Simulation summary

Within PBEsol, a (1 0 0) slab of Ag4Al5 (space group P-1, no. 2) (12.1 Å film) is found to have a WF of 4.24 eV.
Fe3Ni2 (space group Pmna, no. 53) was studied in r²SCAN+rVV10, where its magnetization M equals 1.95 μ_B/atom. As measured, Fe0.6Ni0.4 (alloy, Fm-3m) has a saturation moment per atom of 1.78 μB (magnetisation).
A (0 1 0) slab of Zr2Ti3Ge4 (space group P21/c, no. 14) (13.8 Å film) was studied in HSEsol, where its WF equals 3.33 eV.
Within r2SCAN, BaZnAlSi2 (space group I-4m2) is found to have a lattice parameter a of 4.524 Å, a lattice parameter c of 10.23 Å, a ρ_calc of 4.534 g cm⁻³, a mean NN distance of 2.739 Å and a shortest interatomic contact of 2.537 Å.
Within LDA, CuAlSSe (space group I212121, no. 24) is found to have a calculated largest Eg near the Fermi energy of 1.210 eV and a calculated HOMO-LUMO gap of 1.210 eV.
A neutral Sn-on-Si antisite (site 5 of 6) in SnGe9Si6 (space group R3m) (48-atom cell) was studied in r2SCAN, where its avg. 1NN radial relaxation around the defect (+ outward, − inward) equals 0.170 Å and its maximum change in position of a host atom equals 0.176 Å.
Within PBEsol+DMFT, the (10-10) surface of BaRuV2O8 (space group P-3m1) (9.5 Å film) is found to have a largest local d moment surviving at long times in the paramagnet of 0.892 μB and a maximum instantaneous local moment of a d shell of 1.664 μB.
A sheet of Sn2PtS6 (space group R-3, no. 148) (2 layers) was studied in HSE06+D3, where its calculated direct gap Eg,dir equals 2.840 eV.
Within PBEsol, a (001) film of YRuSn2 (about 11 Å thick (on the ordered crystal's own axes), with In for the outermost Sn) is found to have a mean NN distance of 2.757 Å, an out-of-plane distance between the outermost atoms of 10.46 Å and a first-neighbor distance from a substitutional site to the film's host atoms of 2.672 Å.
Within PBEsol, the (11-20) surface of Y3N2 (space group R-3m) (3.5 Å film) is found to have a surface formation energy of 1.09 J/m2.
germanium disulfide (space group I-42d, no. 122) was studied in r²SCANh, where its calculated largest Eg near the Fermi energy equals 3.728 eV and its calculated HOMO-LUMO gap equals 3.728 eV. In experiments on GeS2 (phase not stated), the band gap is 3.4 eV.
A (0 1 0) slab of Cd3ZnS3Se (space group Cm, no. 8) (10.2 Å film) was studied in HISS (remark: doubtful: it includes the strain energy of another functional's geometry), where its surface formation energy equals 0.36 J/m2.